DFT results

PbC3 (P-4m2)
functional: PET-OMat-S (machine-learned potential)
second-order elastic constant C11: 391.2 GPa
second-order elastic constant C12: 80.97 GPa
second-order elastic constant C13: 33.04 GPa
second-order elastic constant C33: 177.0 GPa
second-order elastic constant C44: -16.78 GPa

Mn2PdZn (P4/mmm), (001)-plane biaxial strain: -1.2%
functional: AM05
remark: not the ground state
DOS within ~0.2 eV of EF: 0.656 states/eV per atom
average electron speed at the Fermi level: 3.971 10⁵ m/s
spin polarization near the Fermi level: -43.70 %
maximum atom-resolved spin moment: 3.594 μB

tin(IV) sulfide (SnS2), ultrathin sheet, ε_biax = +0.75% in plane
functional: PBEsol
remark: without LO-TO splitting
highest Γ-point phonon frequency: 352 1/cm

ordered In0.5Ga0.5S, ultrathin sheet, with the lattice vectors of InGaSe2
functional: PBE+D3(BJ)
remark: doubtful
ionization potential (IP): 6.11 eV

Ag2TaNbO6 (R-3)
functional: HSE06@PBE
theoretical E_gap: 3.42 eV

cubic Hf3N4 (I-43d)
functional: PBEsol
remark: without LO-TO splitting
highest Γ-point phonon frequency: 686 1/cm

V2TaMoO8 (Cmmm)
functional: PBE
magnetic moment: 0.39 μ_B/atom

In2Ga2SSe3 (P3m1)
functional: PBEsol+D3
volume per atom: 25.7 Å^3/atom

ordered Ti0.5Zr0.5Ge (Cmmm), at p = 5 GPa
functional: PBEsol
theoretical E_gap: 0.00 eV

Co6HfZr2Si6 (C2/m), (001)-plane biaxial strain: +1.6%
functional: r²SCAN
longest Zr bond length in the first coordination shell: 3.081 angstrom
(001) out-of-plane strain: -0.983 %

Cu3Au-type MnNi3, (111)-plane biaxial strain: +1%
functional: PBEsol
volume per atom: 10.9 Å^3/atom
measured: unstrained MnNi3 (Pm-3m): volume = 11.60 Å³/atom (diffraction)

In2ScGaO6 (P-6m2), with the lattice vectors of In2ScAlO6
functional: PBEsol
polycrystalline shear modulus in the Voigt-Reuss-Hill approximation: 68.60 GPa
E_Hill: 184.2 GPa
second-order elastic constant C11: 290.7 GPa
second-order elastic constant C12: 183.0 GPa
second-order elastic constant C13: 130.6 GPa

Zn7S4Se3 (R3m)
functional: PBEsol
lattice parameter a: 3.869 angstrom
lattice parameter c: 66.59 angstrom
density ρ: 4.747 g/cm3
mean distance to the closest neighbouring atom: 2.350 angstrom

Ga2AlSb3 (Imm2)
functional: PBE
K0: 46 GPa

zinc-blende GaN (F-43m), +3% biaxial strain in the (110) plane
functional: rev-vdW-DF2
mh* (harmonic average over directions): 0.256 m₀
E_strain: 24.09 meV per atom
mean biaxial stress (tension positive): 10.43 GPa
measured: unstrained GaN (P63mc): hole mass = 0.6 m_e (300 K)

zincblende beryllium selenide, -3.6% axial strain along [111] at fixed cross-section
functional: PBEsol
theoretical E_gap: 2.14 eV
measured: unstrained BeSe (adamantine, F-43m): band gap = 4.3 eV (300 K)